r2SCAN predicts that TlInS2 (space group R-3m) has an enthalpy of formation of -0.7 eV/atom.
Experiment gives N2 U1 (Fm-3m) a volume of 12.48 Å³/atom (diffraction). PBE predicts that N2 U1 (space group Fm3̄m) has a volume of 12 Å^3/atom.
r2SCAN gives Ni5 Sb1 (space group R32) an enthalpy of formation of 0.0 eV/atom.
r2SCAN gives Mo2 N2 Ti1 (space group R3̄m) an enthalpy of formation of -0.9 eV/atom.
PBE predicts that KCr2OF5 (space group P4/mmm) has a total magnetic moment per atom of 0.0 μ_B/atom.
r2SCAN+U predicts that Al1 O4 V1 (space group I4̄) has a density ρ of 1.94 g/cm³ and an energy above the lowest-energy combination of other phases of 39 meV per atom.
Experiment gives O5 V2 (Pmmn) a formation enthalpy of -373 kcal/mol (298 K). r2SCAN gives O5 V2 (space group I4₁) (NSP calculation) an enthalpy of formation of -2.4 eV/atom.
PBE predicts that Cs1 F5 Zn2 (space group I4₁md) has an enthalpy of formation of -2.4 eV/atom.
HSE06 with spin-orbit coupling predicts that I2 La3 N5 Ti2 (space group I4/mmm) has an offset of the lowest direct bandgap above the fundamental bandgap (HSE06 hybrid functional with spin–orbit interaction) of 0.00 eV and a spin–orbit lowering of the HSE06 gap E_g of 0.06 eV.
r2SCAN predicts that Na1 O6 Te1 V1 (space group R3) has a density ρ of 4.87 g/cm³, an energy above the lowest-energy combination of other phases of 134 meV per atom and an atomisation energy per atom of 4.46 eV/atom.
r2SCAN predicts that Mn1 O4 Se1 (space group P2₁/m) has a computed lowest direct bandgap of 0.94 eV.
r2SCAN+D4 gives C₅H₃N₂Cl₅ (space group P1) a volume of 16 Å^3/atom.